Simulation summary

CsMnHfSbTe2 (Cmcm) was studied in r2SCAN+rVV10, where its volume per atom equals 32.6 Å^3/atom.
Within r2SCAN, ZnHfN2 (No. 166) is found to have a volume per atom of 11.6 Å^3/atom.
Within r2SCAN+U, RbMnF4 (P4/mbm) is found to have a volume per atom of 16.3 Å^3/atom. In experiments on RbMnF4 (P21/c), the volume is 15.33 Å³/atom (293 K, diffraction).
Within r2SCAN+U, nickelous sulfate (No. 63) is found to have a volume per atom of 10.7 Å^3/atom. Experimentally, it has a volume of 10.68 Å³/atom (diffraction).
Within r2SCAN, Na2FeScS4 (No. 10) is found to have a volume per atom of 19.3 Å^3/atom.
Within PBE, MnNi2Pt (No. 123) is found to have a volume per atom of 12.7 Å^3/atom.
Within HSE06, Cu2ThSe3 (No. 63) is found to have a volume per atom of 25.6 Å^3/atom.
Zr9Ni11 (No. 79) (no spin) was studied in r2SCAN, where its volume per atom equals 15.8 Å^3/atom. As measured, Zr9Ni11 (I4/m) has a volume of 16.13 Å³/atom (diffraction).
Within r2SCAN, LiZnInP2 (No. 115) is found to have a volume per atom of 19.6 Å^3/atom.
Within r2SCAN+rVV10, Tl2AuPSe4 (No. 11) is found to have a volume per atom of 27.1 Å^3/atom.
Within r2SCAN, Ba4Cu2HgZnO8 (I4/mmm) is found to have a volume per atom of 16.2 Å^3/atom.
LiMnNi2 (No. 225) was studied in r2SCAN, where its volume per atom equals 11.4 Å^3/atom.